Computed values

We ran HSE on InGaAlBP4 (Cm) and found that its computed energy band gap is 1.2 eV.

When a (110)-oriented zinc-blende gallium arsenide surface (F-43m) (slab thickness = 6.1 Å) is calculated with HSE06@PBE, the computed energy band gap is 0.9 eV. Measurements on bulk GaAs (zincblende, F-43m) find a band gap of 1.43 eV.

We ran optB86b-vdW on a (001)-oriented TaW$_{2}$ surface (Fmmm) (slab thickness = 13.6 Å) and found that its computed energy band gap is 0.0 eV.

When LaHg$_{2}$ (P6/mmm) is calculated with WC, the computed energy band gap is 0.0 eV.

We ran HSE06@PBE on rhombohedral perovskite potassium niobate and found that its computed energy band gap is 4.3 eV.

We ran HSE03 on MgZn$_{4}$O$_{5}$ (Imm2) and found that its computed energy band gap is 2.6 eV. As measured, Zn0.8Mg0.2O (alloy, wurtzite, P63mc) has an optical gap of 3.75 eV (film, 300 K, nominal composition, Mg fraction 0.1725 by EDX, Tauc plot of absorption).

When HfTi2VO8 (P-1) is calculated with PW91, the computed energy band gap is 0.0 eV.

We ran GGA-PBE on a (010)-oriented Ni$_{3}$Te$_{2}$ surface (P2$_{1}$/m) (slab thickness = 7.5 Å) and found that its computed energy band gap is 0.0 eV.

We ran HSE on the (001) surface of BiSb (P2/m) (6.4 Å film) (remark: doubtful: the k-points may have missed a band edge, or a crossing of bands) and found that its computed energy band gap is 0.5 eV.

When a (100)-oriented CaAgCoAs$_{2}$ surface (I-4m2) (slab thickness = 6.2 Å) is calculated with PW91, the computed energy band gap is 0.0 eV.

We ran vdW-DF-C09 on a (010) slab of lautite (CuAsS) (slab thickness = 7.7 Å) and found that its computed energy band gap is 0.0 eV.

When a (100)-oriented LiAgF$_{2}$ surface (Pmn2$_{1}$) (slab thickness = 9.4 Å) is calculated with rSCAN, the computed energy band gap is 1.5 eV.

When a (11-20)-oriented film of MgZnSe$_{2}$ (about 8 Å thick, with oxygen in place of the outermost selenium) is calculated with HSE06@PBE, the computed energy band gap is 3.2 eV.

We ran PBE+D3(BJ) on a sheet of HfZrN2Cl2 (C2/m) (2 layers) and found that its computed energy band gap is 2.0 eV.

When NaLiS$_{2}$ (P3m1) is calculated with GW (G0W0 from PBEsol), the computed energy band gap is 2.6 eV.

When MgCu2O3 (Pmmn) is calculated with GGA-PBE, the computed energy band gap is 0.0 eV. Experiment gives it a band gap of 1.0 eV.

We ran PBEsol+U on TiHf$_{2}$NbO$_{8}$ (C2/m) and found that its computed energy band gap is 1.7 eV.

When NbWMo$_{2}$S$_{8}$ (Pm) is calculated with RPBE, the computed energy band gap is 0.0 eV.

When an atomically thin sheet of WMoSe$_{4}$ (Pmmn) (layer number N = 1) is calculated with HSE, the computed energy band gap is 2.1 eV. Experimentally, Mo0.5W0.5Se2 (monolayer, P63/mmc) has an optical gap of 1.63 eV (monolayer, 12 K, photoluminescence).

When a (010) slab of CaF$_{2}$ (calcium fluoride) (Pnma) (slab thickness = 8.9 Å) is calculated with r²SCAN, the computed energy band gap is 7.3 eV. Measurements on bulk CaF2 (Fm-3m) find a band gap of 12.0 eV.

We ran DFT-LDA on 1T-SnSSe and found that its computed energy band gap is 0.6 eV. Experimentally, SnSSe (alloy, P-3m1) has a band gap of 1.59 eV (nanostructure, diffuse reflectance).

We ran HSE on CaCd$_{2}$P$_{2}$ (P-3m1) and found that its computed energy band gap is 1.6 eV. Measurements on it find a band gap of 1.58 eV (powder, photoluminescence).

We ran GGA-PBEsol on a (10-10)-oriented NiZnSn$_{2}$ surface (P-3m1) (slab thickness = 14.4 Å) and found that its computed energy band gap is 0.0 eV.

We ran r²SCANh on Li$_{2}$VO$_{3}$ (Cc) and found that its computed energy band gap is 1.2 eV.